Simulation summary

| compound | space group | case | theory | bulk modulus [GPa] | observed |
|---|---|---|---|---|---|
| FeScO3 | Pnma | - | r2SCAN+U | 198 | - |
| MgGa3 | I4/mmm, No. 139 | - | DFT (PBE) | 48 | - |
| NbCrAs | Pnma, No. 62 | - | DFT (PBE) | 182 | - |
| ordered Ti2Ta0.5Nb2.5 | P4/mmm, No. 123 | - | DFT (PBE) | 140 | - |
| Ni6SbTe2 | I4mm | - | DFT (r2SCAN) | 120 | - |
| W2C | Pnma | - | DFT (r2SCAN) | 344 | - |
| ordered ThGe0.5Si0.5 | Cm, No. 8 | - | DFT (r2SCAN) | 93 | - |
| Pb2BrClF2 | P4/nmm, No. 129 | spin polarization neglected | DFT (r2SCAN) | 42 | - |
| Ce2CdN2Se2 | P42/nmc, No. 137 | - | r2SCAN+rVV10 | 79 | - |
| Tl3SbSe3 | P213 | - | r2SCAN+rVV10 | 24 | - |
| half-Heusler ScNiSb | F-43m | - | r2SCAN+rVV10 | 116 | - |
| baddeleyite-type TiO2 | - | - | r2SCAN+rVV10 | 201 | bulk modulus 290 GPa (powder, high-pressure X-ray diffraction) |
| LiHo(CN2)2 | C2/m, No. 12 | - | r2SCAN+rVV10 | 65 | - |
| Ba4Mo9S22 | Cm, No. 8 | - | r2SCAN+rVV10 | 52 | - |
| TiSnTe | P4/nmm, No. 129 | - | DFT (r2SCAN) | 85 | - |
| L-SbOF | - | - | r2SCAN+rVV10 | 34 | - |
| CdSbS2Br | C2/m | - | DFT (r2SCAN) | 33 | - |
| VO | P63/mmc, No. 194 | - | r2SCAN+U | 183 | - |
| OsIrB2 | Pmm2, No. 25 | - | DFT (r2SCAN) | 349 | - |
| LaPd2In | R-3m, No. 166 | spin polarization neglected | DFT (r2SCAN) | 80 | - |
| FeNi4Al3 | Im-3m, No. 229 | - | DFT (PBE) | 165 | - |
| B2O3 | R-3c | - | r2SCAN+rVV10 | 58 | B2O3 (amorphous): bulk modulus 12.1 GPa (293 K) |
| SrTi(BO3)2 | R-3, No. 148 | - | DFT (r2SCAN) | 119 | - |
| Li3Eu4As3F2 | R3m, No. 160 | - | DFT (r2SCAN) | 49 | - |
| B2 PtAl | Pm-3m, No. 221 | spin polarization neglected | DFT (PBE) | 186 | - |
| Sc3Zr2In3 | P63/mcm | - | DFT (r2SCAN) | 79 | - |
| Hf3Ni2CuGa3 | P-62m, No. 189 | - | DFT (r2SCAN) | 156 | - |
| CsAuCl2 | Pa-3, No. 205 | - | DFT (r2SCAN) | 8 | - |
| CePtBi | P63mc, No. 186 | - | DFT (r2SCAN) | 80 | - |
| Mg3Ag8In5 | Pm-3m, No. 221 | spin polarization neglected | DFT (r2SCAN) | 77 | - |
| CsAg4BaTe4 | P4/mmm, No. 123 | - | r2SCAN+rVV10 | 35 | - |
| Dy2PdPt3In2 | P-4m2 | - | DFT (PBE) | 120 | - |